Simulation summary

r2SCAN gives O vacancy in amorphous In–Ga–Zn–O with a cation ratio In:Ga:Zn of 2:1:3 (mean over O sites bonded to 4 Zn) (remark: a learned potential made the glass; not checked against measurements) a ΔE_site relative to the average oxygen site (charge +2) of -0.06 eV. LAK on r2SCAN geometries predicts that the 24 In atoms in underdense amorphous InGaZnO₄ of density 5.24 g/cm³ (defect-free, quenched sample 2) (remark: such values missed their lab check, which had only other elements; a learned potential made the glass) has an average absolute nuclear quadrupole coupling constant C_Q of ¹¹⁵In across all sites of 206 MHz, a magnitude of the ¹¹⁵In quadrupole coupling constant C_Q averaged over the 3 atoms with 4 O nearest neighbors of 301 MHz, a magnitude of the ¹¹⁵In quadrupole coupling constant C_Q averaged over the 13 atoms with 5 O nearest neighbors of 219 MHz and a magnitude of the ¹¹⁵In quadrupole coupling constant C_Q averaged over the 7 atoms with 6 O nearest neighbors of 144 MHz. r2SCAN-D4//ωB97X-D3(BJ) predicts that the gas-phase dissociation Sb(OEt)2 → Sb(OEt) + OEt (remark: not checked against measurements; a structure keeps a stray imaginary mode) has a bond dissociation energy (BDE) at 0 K of 2.68 eV. r2SCAN gives a free-standing (111) slab, 1.15 nm thick, of aluminum in Fm3̄m (5 atomic layers, with 7.3 F atoms/nm² adsorbed in an ordered layer on the top face, 300 K, current along [1-21]) (remark: not checked against measurements) a width-normalised ballistic conductance for a chemical potential shift of -0.2 eV of 14.7 G₀/nm, a width-normalised ballistic conductance for a chemical potential shift of -0.1 eV of 15.6 G₀/nm, a width-normalised ballistic conductance for a chemical potential shift of +0.1 eV of 16.4 G₀/nm and a width-normalised ballistic conductance for a chemical potential shift of +0.2 eV of 16.4 G₀/nm. rev-vdW-DF2 predicts that the surface reaction IrH(CO)₃(ads) + H(ads) → Ir(CO)₃(ads) + H₂(ads) on Ir(111) (remark: a lower path, on which other bonds change too, may exist) has a TS Ir···H distance (bond cleavage) of 2.85 angstrom, a d(H–H) at the saddle point for the bond being formed of 0.77 angstrom, an imaginary frequency of the transition state (magnitude, rigid slab) of 360 1/cm, a net adsorbate charge at the transition state from Bader analysis of -0.01 e and an E_ZPE(TS) − E_ZPE(IS) of -0.06 eV. r2SCAN-D4/SMD//B3LYP-D4 with no outer waters predicts that the aqueous conversion of [Zn(C3H4N2)(OH)(H2O)3]⁺ (trigonal bipyramidal, singlet, ligand bound by 1 ring N, protonated at ring N) to [Zn(C3H3N2)(H2O)5]⁺ (octahedral, singlet, ligand bound by 1 ring N) (balanced by liquid water; ligand, in any protonation state: imidazole) (remark: not checked against measurements) has a standard Gibbs energy change (ΔG°, 25 °C) of 18.9 kJ mol⁻¹. r2SCAN-D4//ωB97X-D3(BJ) predicts that the gas-phase dissociative ionization e⁻ + SeMe(iPr) → SeMe + iPr⁺ + 2 e⁻ (remark: not checked against measurements) has a minimum energy thermochemically required for the reaction at 0 K of 9.71 eV. PBEsol ΔSCF on r2SCAN+rVV10 geometries gives a surface Ru atom (bonded to O and 9 Ru, and to 2 O of the adsorbate; 1.0 Å below the adsorbate-free surface's top heavy atom) beside reacted RuO4 (split into O2Ru (on Ru) and 2 × O (on Ru)) on Ru(0001)-(2×2) with 0.25 ML of O in hcp sites (coverage 0.99 per nm²) (remark: its lab check passed, but had no case like this; other products may be lower) a Ru 3d5/2 core-level binding energy (CLBE, Fermi-level reference, aligned to one measured peak) of 280.55 eV and a binding energy offset of the ruthenium 3d5/2 photoemission peak from the substrate's own peak of 0.56 eV. ωB97M-V//r2SCAN+rVV10 gives Si(OEt)4 adsorbed on bare rutile TiO2(110) (coverage 0.87 per nm², intact) (remark: not checked against measurements; depends on the slab's thickness; at best metastable, as a reacted form is lower in r2SCAN+rVV10) an adsorption energy (negative if bound) of -2.32 eV. r2SCAN+rVV10 predicts that the reaction O-H* + WF6 → O-WF5* + HF (first ligand exchange) on α-cristobalite SiO₂(101) with single silanols (one OH per surface Si) at 4.9 per nm² (1.63 nm² cell) has a Bader charge on the reacting W atom in the transition state of 3.46 e and a Bader charge on the reacting F atom in the transition state of -0.69 e. HISS gives O_i defect in amorphous In-Zn oxide, cation ratio In:Zn = 1:5 (at a site where it rests at charge 0 as a peroxide ion, with O bonded to In at 2.19 Å, Zn at 2.32 Å, and O bonded to Zn at 1.99 Å, Zn at 2.02 Å, In at 2.34 Å, Fermi level at the conduction band minimum, against ½O2) (remark: a learned potential made the glass; not checked against measurements, and a related check on crystals missed; a single hole may be bound too weakly; one site in one model) a formation energy in charge state -1 of -0.66 eV. r2SCAN+SOC gives Rh3Te2 in Cmcm (r2SCAN structure, axes a < c < b) a ρ₀λ product along a (constant mean free path approximation) of 10.6 ×10⁻¹⁶ Ω m², a resistivity–mean free path product for transport along b, constant-λ approximation of 24.2 ×10⁻¹⁶ Ω m², a resistivity–mean free path product for transport along c, constant-λ approximation of 26.5 ×10⁻¹⁶ Ω m² and a ρ0λ from the directionally averaged conductivity in the constant-mean-free-path approximation of 17.3 ×10⁻¹⁶ Ω m². As measured, Pd5TlAs (P4/mmm) has a = 4.001, c = 7.043 Å (powder XRD). r2SCAN gives Pd₅TlAs (palladium thallium arsenide) in P4/mmm a cell length a of 4.033 angstrom and a cell parameter along the c axis of 7.107 angstrom. harmonic transition-state theory on RPBE//rev-vdW-DF2 predicts that the elementary step SiI₄* → SiI₃* + I* on the Ni-terminated (100) surface of δ-Ni₂Si (axes b < a < c) (remark: the saddle has no imaginary mode on a rigid slab; the barrier may be too low, as DFT didn't follow the whole path; it probably has a faster way to split; the saddle is mainly another motion than the bond's breaking) has a decadic logarithm of the forward rate coefficient in s⁻¹ at 200 °C of 12.1, a decadic logarithm of the forward rate coefficient in s⁻¹ at 300 °C of 12.2, a decadic logarithm of the forward rate coefficient in s⁻¹ at 400 °C of 12.2, a log10 of the backward rate constant in site⁻¹ s⁻¹ at 300 °C and unit coverages of -4.3 and a log₁₀ of the surface reaction probability per collision from the gas phase at 300 °C of -0.2. r2SCAN predicts that B_Ga–Va_As in zinc-blende gallium arsenide (charge +1) (remark: such values missed their lab check, which had only other elements; one k-point can split like atoms by about 0.3 eV) has a Ga 2p binding-energy shift from the defect-free crystal in the initial-state approximation (average of 2 atoms 3.0 Å from the defect center) of 0.56 eV, a ΔEB(Ga 2p) w.r.t. perfect bulk (initial-state approx., 1 atom, 3.7 Å from defect center) of 0.85 eV, an average initial-state Ga 2p core-level shift (CLS, binding-energy scale) from pristine bulk for 2 atoms in the shell 4.0 Å from the defect center, lower in value of the shell's 2 environments of 0.30 eV, a mean Ga 2p BE shift vs. defect-free bulk in the initial-state approximation (2 atoms 4.0 Å from the defect centre, higher-valued of 2 groups at this distance) of 0.40 eV and a Ga 2p binding-energy shift from the defect-free crystal in the initial-state approximation (average of 3 atoms 4.8 Å from the defect center) of 0.27 eV. r2SCAN predicts that purple plague in Fm3̄m has a mean net Bader charge per Au atom of -3.61 e and a mean net Bader charge per Al atom of 1.81 e.